Simulation summary

Q: What does WC give for YPd in Cmcm?
A: The density of states within about 0.2 eV of the Fermi level is 0.676 states/eV per atom and the mean Fermi velocity is 4.594 10⁵ m/s.

Q: What does PBEsol+D3(BJ) give for ordered MgS0.2Te0.8 in I-4m2?
A: The elastic constant C13 is 39.05 GPa, the elastic constant C33 is 41.11 GPa, the elastic constant C44 is 17.45 GPa, the Poisson's ratio (Hill average) is 0.377, the longitudinal speed of sound in a polycrystal is 3.965 km/s and the transverse speed of sound in a polycrystal is 1.760 km/s.

Task: estimate the CHGNet 0.3.0 (machine-learned potential) result for ordered Cd0.5Hg0.5S in P-4m2.
Answer: volume 26.6 Å³/atom

Task: estimate the rev-vdW-DF2 result for Ga2Al2N3P in P3m1 (-0.8% biaxial strain in the (0001) plane).
Answer: volume 12.8 Å³/atom

Task: estimate the HSE06 result for ZnHfN2 in P3m1 (at 10 GPa).
Answer: calculated smallest direct gap 4.147 eV

Task: estimate the MS1 result for MoRu2Ni in P-6m2.
Answer: energy of formation 0.17 eV/atom

Q: What does PBEsol give for IrCu4Al5 in P4/m?
A: The volume is 13.0 Å³/atom.

Q: What does LDA give for L12 AuCu3 in Pm-3m?
A: The energy of formation is -0.05 eV/atom.
Experiment gives it a formation enthalpy of -29 kJ/mol (320 K).

Q: What does PBEsol give for ordered Mo0.75W0.25O3 in Cm (remark: doubtful)?
A: The mean electron mass is 0.42 m_e.

Task: estimate the r2SCAN-L result for Al3GaP2As2 in Amm2 (+1.6% uniaxial strain along [100], other dimensions held).
Answer: energy relative to the unstrained cell 3.337 meV/atom and uniaxial stress, positive in tension 2.217 GPa

Q: What does r2SCAN give for InB4NSb4 in R3m (remark: without LO-TO splitting)?
A: The top optical phonon is 855 cm-1.

Task: estimate the LDA result for Ir2Zn3 in R-3m.
Answer: calculated band gap 0.00 eV

Q: What does PBEsol+DMFT give for TlCdRhCl6 in P312?
A: The largest lasting moment of a d shell in the paramagnet is 0.022 μB and the largest instantaneous moment of a d shell is 1.092 μB.

Q: What does r2SCAN give for TiRh2Si in Fmmm?
A: The density of states within about 0.4 eV of the Fermi level is 0.484 states/eV per atom.

Q: What does PET-OMAD-S (machine-learned potential) give for ordered Sn0.125Si0.375Ge0.5 in R3m (remark: without LO-TO splitting)?
A: The top optical phonon is 388 cm-1.

Task: estimate the optB86b-vdW result for Ti3WAl2 in P4/mmm.
Answer: volume 16.0 Å³/atom

Task: estimate the r2SCAN result for VPt2 in Cmcm.
Answer: volume 14.5 Å³/atom
When VPt2 (Immm) is measured, the volume is 14.39 Å³/atom (diffraction).

Task: estimate the PBEsol result for MnCuAl2 in P4/mmm.
Answer: density of states within about 0.2 eV of the Fermi level 0.477 states/eV per atom, mean Fermi velocity 4.423 10⁵ m/s, spin polarisation near the Fermi level -0.13 % and largest spin moment on one atom 2.150 μB

Task: estimate the HISS result for GeO2 (germanium dioxide) in I-4m2.
Answer: volume 17.7 Å³/atom
Experiment gives GeO2 (P42/mnm) a volume of 9.23 Å³/atom (diffraction).

Q: What does PBEsol give for SrMg2Sb2O8 in R-3 (on the lattice of SrMg2P2O8)?
A: The lowest optical phonon at the zone centre (negative if imaginary) is 82.27 cm⁻¹, the mean electronic relative permittivity is 4.055, the long-wavelength refractive index (mean over directions) is 2.014 and the birefringence (extraordinary less ordinary index) is -0.037.

Task: estimate the LMBJ result for CdInPTe in R3m.
Answer: mean electron mass 0.10 m_e

Q: What does optB88-vdW give for MoRuSi in I4mm?
A: The volume is 13.9 Å³/atom.

Task: estimate the r2SCAN result for Hf6PtAl2 in P-62m (-1% biaxial strain in the (11-20) plane).
Answer: density of states within about 0.2 eV of the Fermi level 0.722 states/eV per atom, energy relative to the unstrained cell 2.864 meV/atom and mean in-plane stress, positive in tension -2.364 GPa

Task: estimate the SevenNet-l3i5 (machine-learned potential) result for ZrAl2 (zirconium dialuminide) in P6/mmm.
Answer: lowest optical phonon at the zone centre (negative if imaginary) 159.4 cm⁻¹

Q: What does PET-OMat-S (machine-learned potential) give for ordered MgS0.25Te0.75 in Cm?
A: The energy of formation is -0.98 eV/atom.

Q: What does PBEsol give for K5AgO2Te in P4/mmm?
A: The static permittivity is 7.4.

Q: What does MACE-MPA-0 (machine-learned potential) give for Ta2ZrWC2 in P3m1?
A: The shear modulus (Hill average) is 78.09 GPa, the Young's modulus (Hill average) is 208.6 GPa, the elastic constant C11 is 366.3 GPa, the elastic constant C12 is 133.3 GPa, the elastic constant C13 is 134.4 GPa and the elastic constant C33 is 369.4 GPa.

Q: What does PBEsol give for CrB-type yttrium monosilicide?
A: The bulk modulus is 96 GPa.

Task: estimate the PET-OMat-S (machine-learned potential) result for ordered Hg0.25Mg0.75Se in P-43m.
Answer: lowest optical phonon at the zone centre (negative if imaginary) 39.24 cm⁻¹

Q: What does r2SCAN give for ordered In0.25Al0.75Sb in Pmm2 (+0.8% uniaxial strain along [100])?
A: The energy relative to the unstrained cell is 0.480 meV/atom and the uniaxial stress, positive in tension is 0.621 GPa.

Task: estimate the HLE16 result for CdBeSSe in Pmn21.
Answer: mean electronic relative permittivity 4.790 and long-wavelength refractive index (mean over directions) 2.188

Q: What does GAM give for BaTaO3 in Pm-3m?
A: The energy of formation is -2.40 eV/atom.